Simulation summary

1. Ba₃AlO₃NHF [Pnma, No. 62]: HSE06 theoretical direct gap E_g^dir 4.78 eV
2. Ca₄WSb₄O₁₃ [P4/m, No. 83]: HSE06 theoretical direct gap E_g^dir 2.51 eV
3. RbNaIn₂O₄ [R3̄m, No. 166]: HSE06 theoretical direct gap E_g^dir 3.67 eV, bandgap calculated with spin–orbit coupling (SOC) 3.65 eV
4. InGaS₃ [Cmc2₁, No. 36]: HSE06 theoretical direct gap E_g^dir 2.74 eV, bandgap calculated with spin–orbit coupling (SOC) 2.58 eV; vs experiment: InGaS3 (P61): band gap 2.73 eV (imaging spectroscopic ellipsometry)
5. MgZn₂O₃ [P6₁, No. 169]: HSE06 theoretical direct gap E_g^dir 3.36 eV; vs experiment: MgZn2O3 (alloy, P63mc): band gap 3.99 eV (film, optical transmission)
6. PbSnGe₂Se₄ [Pm, No. 6]: HSE06 theoretical direct gap E_g^dir 1.58 eV, bandgap calculated with spin–orbit coupling (SOC) 1.01 eV
7. Ca₄SiTe₂ [I4̄2d, No. 122]: r2SCANh theoretical direct gap E_g^dir 1.90 eV, bandgap calculated with spin–orbit coupling (SOC) 1.73 eV, theoretical density 3.60 g/cm^3, energy relative to competing phases 62 meV/atom
8. LiPrSi₂O₆ [C2/c, No. 15]: HSE06 (remark: 4f levels left out) theoretical direct gap E_g^dir 6.63 eV